{"formula": "PdTiSi", "sg": "Pnma", "xc": "HSE06 hybrid DFT", "calculated band gap Eg [eV]": 0.0}
{"formula": "cubic ZrBaO3", "xc": "HSE06 hybrid DFT", "calculated band gap Eg [eV]": 4.7, "lab value": "band gap 4.76 eV (cubic perovskite, UV-visible transmittance)"}
{"formula": "Hg3S2Se", "sg": "Cc", "xc": "HSE06 hybrid DFT", "calculated band gap Eg [eV]": 0.2}
{"formula": "RhRuMoW", "sg": "P4/mmm", "case": "4/4 SL", "xc": "DFT (PBEsol)", "calculated band gap Eg [eV]": 0.0}